DFT results

| formula | symmetry | system | theory | remark | result | experimental value |
|---|---|---|---|---|---|---|
| hexagonal MoSeTe | No. 187 | +0.75% uniaxial strain along [1-100] | HSE06 hybrid DFT | - | theoretical VBM–CBM gap 0.92 eV | - |
| trigonal HfN$_{2}$Ru | No. 164 | - | PET-OMat-S (machine-learned potential) | - | atomic volume 11.2 Å³/atom | - |
| tetragonal Al$_{2}$CuIr | No. 99 | - | BLYP | - | atomic volume 14.9 Å³/atom | - |
| anti-K2NiF4-type As$_{2}$Ca$_{4}$O | - | -1% uniaxial strain along [001] | TPSS | - | m$_{h}$* (harmonic average over directions) 0.406 mₑ | - |
| Rb2SeCl3I3 | R3m | - | DFT (PBEsol) | - | atomic volume 35.1 Å³/atom | - |
| tetragonal ordered PbS$_{0.5}$Se$_{0.5}$ | No. 123 | +2% uniaxial strain along [001], other dimensions held | DFT (PBEsol) | doubtful: the gap is so narrow that the bands may be crossed or inverted | theoretical VBM–CBM gap 0.12 eV | unstrained PbS0.5Se0.5 (alloy, Fm-3m): band gap 0.33 eV (300 K) |
| monoclinic ordered Sn$_{0.2}$Ge$_{0.8}$Te | No. 8 | -1.2% uniaxial strain along [100] | DFT (PBEsol) | doubtful | c 17.53 Å; mean nearest-neighbour (NN) spacing 2.858 Å; distance from tellurium to the furthest atom in its first coordination sphere 3.238 Å; mean transverse strain ε$_{trans}$ 0.290 % | - |
| orthorhombic GeO$_{4}$Ti | No. 65 | - | DFT (PBE) | - | atomic volume 10.3 Å³/atom | - |